DFT results

At the r2SCAN+rVV10 level, gamma-Si3N4 [Fd-3m] shows a calculated energy band gap of 4.0 eV. As measured, it has a band gap of 4.8 eV (cubic spinel, powder, soft X-ray absorption and emission spectroscopy). According to PBE0@PBE, 8H-ZnS [P63mc] has a calculated energy band gap of 4.2 eV. In experiments on it, the band gap is 3.83 eV (8H). At the MACE-MPA-0 (machine-learned potential) level, Suzuki-type Li6MgCl8 [Fm-3m] (remark: without LO-TO splitting) shows a maximum zone-center phonon frequency (no LO-TO splitting) of 383 1/cm. According to GGA-PBE, Fe9Co7 [Pm-3m] has a volume per atom of 12 Å^3/atom. At the revPBE level, orthorhombic InAlPSb [Pmm2] shows a calculated minimum vertical band gap of 0.353 eV. According to HSE03, Sr3WO6 [R-3] (on the lattice of Ca3WO6) has a calculated minimum vertical band gap of 4.567 eV. According to r²SCAN, rhombohedral sodium lutetium sulfide NaLuS2 [R-3m] has an a-axis length of 3.888 angstrom, a c lattice constant of 19.78 angstrom, a mass per unit volume of 5.042 g/cc, an average nearest-neighbor distance ⟨d_NN⟩ of 2.740 angstrom, a shortest Na–neighbor distance in the first coordination shell of 2.884 angstrom and a maximum first-shell bond length around sodium of 2.884 angstrom. In experiments on it, a = 3.891, c = 19.85 Å (300 K, diffraction). According to GGA-PBE, orthorhombic Pb2SbPO6 [Pmm2] has a volume per atom of 16 Å^3/atom. At the DFT-LDA level, W2SSeTe2 [P3m1] shows an average electron effective mass of 0.51 m_0. According to GGA-PBEsol, trigonal indium gallium aluminum phosphide InGaAlP3 [P3m1] has a hole effective mass (harmonic mean over directions) of 0.274 m_0. At the PET-OMAD-S (machine-learned potential) level, hexagonal TaSiC2 [P63mc] (5 GPa) shows a volume per atom of 12 Å^3/atom. According to r²SCAN, a 2D form of molybdenum sulfide MoS2 has an electron affinity χ of 4.4 eV. At the DFT-LDA level, trigonal GaInSbCl [P3m1] (3 GPa) shows a calculated energy band gap of 0.0 eV. According to PET-OMat-S (machine-learned potential), wurtzite-derived ZnSiN2 (5 GPa) has an enthalpy difference with respect to the R3m structure of -313.2 meV/atom. According to SevenNet-l3i5+D3(BJ) (machine-learned potential), zincblende InP [F-43m] (remark: without LO-TO splitting) has a maximum zone-center phonon frequency (no LO-TO splitting) of 338 1/cm. Experimentally, InP (F-43m) has a highest zone-centre phonon of 302 cm⁻¹ (zinc blende, confocal micro-Raman). According to GGA-PBEsol, tetragonal ordered Sc0.5In0.5N [P4/mmm] (+3.6% strain applied along the [110] axis) has a calculated energy band gap of 0.3 eV. According to PBE+U, rutile MnF2 (remark: not the ground state) has a largest atomic spin magnetic moment of 4.586 μ_B. In experiments on it, the ordered moment is 5 μB (rutile, for Mn). According to LDA+U, beta-H2NiO2 (1 GPa) has a magnetization M of 0.4 Bohr magnetons per atom. At the GGA-PBEsol level, Ce2HfO6 [P-3m1] shows a volume per atom of 12 Å^3/atom. At the MS2 level, trigonal zirconium tungsten molybdenum nitride ZrWMo4N6 [P3m1] shows a volume per atom of 10 Å^3/atom. At the GGA-PBE level, orthorhombic lutetium cobalt ruthenium boride Lu2CoRu5B4 [Cmmm] (biaxially strained by -1% in the (010) plane) shows a DOS within ~0.4 eV of E_F of 0.624 states/eV per atom. According to GGA-PBEsol, tetragonal zirconium silicide Zr2Si [I4/mcm] (biaxially strained by +3% in the (001) plane) has a DOS within ~0.2 eV of E_F of 0.474 states/eV per atom, an E(ε) − E(0) of 26.66 meV/atom and a mean in-plane normal stress in the tension-positive convention of 7.406 GPa. According to GGA-PBEsol, rhombohedral gallium indium oxide GaInO3 [R3] has a calculated energy band gap of 1.6 eV. Experiment gives GaInO3 (β-Ga2O3 type, C2/m) a band gap of 3.3 eV (approximate). According to GGA-PBE, orthorhombic La2Ag3Pd3Al4 intermetallic [Amm2] (biaxially strained by -2.4% in the (100) plane) has a DOS within ~0.4 eV of E_F of 0.503 states/eV per atom, an E(ε) − E(0) of 11.20 meV/atom and a mean in-plane normal stress in the tension-positive convention of -4.021 GPa. According to DFT-LDA, tetragonal Cu6InSn intermetallic [P4/mmm] (at the lattice parameters of Ag6InSn) has a calculated energy band gap of 0.0 eV. According to GGA-PBEsol, AgAlO2 [P63/mmc] (+0.5% biaxial strain in the (0001) plane) has a strain component in the direction normal to (0001) of -0.148 %. According to PBE+rVV10L, monoclinic tungsten chromium boride WCr2B3 [C2/m] has a DOS within ~0.4 eV of E_F of 0.619 states/eV per atom. At the GGA-PBEsol level, InAlAsSb [Pmm2] (on the lattice of InAlPSb) shows an average nearest-neighbor distance ⟨d_NN⟩ of 2.700 angstrom and an As-site bond length averaged over the 4 nearest neighbours of 2.674 angstrom. At the HSE level, orthorhombic lithium niobium oxide Li3NbO4 [Pnma] (at the lattice parameters of Li3VO4) shows a calculated energy band gap of 6.9 eV. According to PET-OMAD-S+D3(BJ) (machine-learned potential), rhombohedral ordered RuGe0.25Si0.75 [R3] (remark: without LO-TO splitting) has a maximum zone-center phonon frequency (no LO-TO splitting) of 439 1/cm. At the MACE-MPA-0 (machine-learned potential) level, tetragonal MgGeO2 [P4/nmm] (remark: doubtful: it includes the strain energy of another functional's geometry) shows a formation enthalpy of -1.8 eV atom⁻¹. At the GGA-PBE level, orthorhombic Pb2Cs2Cl3I3 [Pmm2] (1 GPa) shows a calculated minimum vertical band gap of 1.760 eV.